First-principles data

Crystal; Space group; System; measured; Functional; Remark; Result
cubic Ho2Pd6Be; Fm-3m, no. 225; (311) facet; -; DFT (r2SCAN); -; workfunction 3.97 eV
triclinic Gd3CuO6; P-1, no. 2; temperature: 300; -; r²SCAN+U; -; "four-phonon contribution to the total scattering rate of heat-carrying phonons at 300 K (BTE, r2SCAN+U) 17.6 %; r2SCAN+U BTE phonon MFP at 50% thermal conductivity accumulation at 300 K 16.5 nm"
monoclinic RbPd3O6; C2/m, no. 12; -; -; an independent-particle absorption spectrum (r²SCAN, shifted to HSE06's gap); by direct transitions alone, 0.09 eV above the indirect gap; threshold energy hν for an absorption coefficient of 1 per micron 1.99 eV
monoclinic Sr2V3O9; Cc, no. 9; -; -; r²SCANh; -; "energy gap at the r²SCANh level 2.38 eV; difference between the direct and fundamental band gaps (r2SCANh) 0.02 eV"
orthorhombic In2Ga3As3S3; Pmm2, no. 25; -; -; hybrid DFT (HSE06); -; "highest zone-centre vibrational wavenumber from HSE06, excluding the LO shift 380 1/cm; HSE06 integrated intensity of the strongest infrared band 907 km/mol per formula unit; HSE06 total integrated infrared absorption intensity per unit volume 11.31 km/mol per Å³; fraction of the total IR intensity in the strongest line (HSE06) 29 %; wavenumber of the most intense infrared band calculated with HSE06 268 1/cm"
orthorhombic Tl2Cu2SnS4; Ibam, no. 72; -; volume 22.58 Å³/atom (175 K, diffraction); r²SCANh; -; mean atomic volume 23.0 Å³ per atom
cubic YZr3N4; Pm-3m, no. 221; -; -; isotropic Eliashberg theory in r²SCAN; -; isotropic Migdal–Eliashberg critical temperature 8.6 K
hexagonal Ti3SnN2; P63/mmc, no. 194; -; -; DFT (r2SCAN); -; bulk elastic modulus 183 GPa
tetragonal MnGaAl2; I4/mmm, no. 139; (101) facet; -; DFT (r2SCAN); -; workfunction 4.34 eV
rhombohedral Mg3IrO6; R-3, no. 148; -; -; DFT (r2SCAN); without scattering by spins; "lattice thermal conductivity along the a axis at 300 K from the Boltzmann transport equation with r2SCAN 5.59 W/(m K); b-axis κl at T = 300 K obtained by solving the BTE with the r²SCAN functional 5.59 W/(m K); lattice thermal conductivity along [001] at 300 K obtained by solving the BTE with r2SCAN force constants 5.12 W/(m K); isotropic average of the lattice thermal conductivity tensor at 300 K without isotopic disorder (phonon Boltzmann equation, r2SCAN meta-GGA) 5.45 W/(m K); lattice contribution to the thermal conductivity at 300 K, maximized over direction (Boltzmann equation, r2SCAN functional) 5.59 W/(m K)"
orthorhombic SrNi2P4; Fddd, no. 70; -; -; DFT (r2SCAN); -; "ρ 4.68 g/cc; energy relative to competing phases -26 meV/atom; E_coh per atom 4.25 eV per atom; DOS at the Fermi level 0.34 per eV per atom"
Ta3GaC2; P63/mmc; -; -; r²SCAN, from the optical spectrum; -; free-carrier plasma energy 1.94 eV